First-principles data

Ru4LaSb12 in Im-3 was studied in DFT-HSE06, where its lattice constant a equals 9.271 Å. Measurements on it find a = 9.273 Å.
α-bismuth telluride was studied in r²SCAN+D3, where its elastic constant C33 equals 31.5 GPa, its elastic constant C44 equals 19.0 GPa and its elastic constant C66 equals 25.6 GPa. As measured, it has a C33 of 47.68 GPa (single crystal, 300 K, sound velocity), a C44 of 27.38 GPa (single crystal, 300 K) and a C66 of 23.35 GPa (single crystal, 300 K, sound velocity).
Within r²SCANh, ZnYCsSe3 in Cmcm is found to have a lattice constant a of 4.156 Å, a lattice constant b of 16.047 Å and a lattice constant c of 10.979 Å. In experiments on it, a = 4.141, b = 15.815, c = 10.928 Å (153 K, diffraction, on the paper's own axes).
Within HSE06+D3, alpha-niobium dioxide in I4_1/a is found to have an elastic constant C33 of 432 GPa, an elastic constant C44 of 94.3 GPa and an elastic constant C66 of 55.6 GPa. Experiment gives NbO2 (I41/a) a C33 of 388 GPa (single crystal, 293 K), a C44 of 94 GPa (low-temperature phase (distorted rutile), single crystal, low temperature) and a C66 of 57 GPa (single crystal, 293 K).
ytterbium hexaboride (YbB6) in Pm-3m was studied in vdW-DF2, where its longitudinal speed of sound equals 6.89 km/s, its transverse speed of sound equals 3.93 km/s and its Debye temperature equals 558 K. Experiment gives it a Debye temperature of 450 K (diffraction, x-ray).
Sn2ZnK2Se6 in P4/ncc (at the r2SCAN+rVV10 geometry) was studied in LC-ωPBE, where its calculated least direct gap equals 7.32 eV.
Sr2SnS3F2 in Pnma was studied in HSE06, corrected for spin-orbit coupling, where its calculated least direct gap equals 3.25 eV.
NiGd in Cmcm was studied in optB86b-vdW, where its spin moment of Gd equals 6.97 μB and its spin moment of Ni equals 0.03 μB. As measured, it has an ordered moment of 0.12 μB (for Ni, roughly, spin and orbital parts together, opposite to the Gd moments, at 25 K, by x-ray magnetic circular dichroism, on a polycrystal).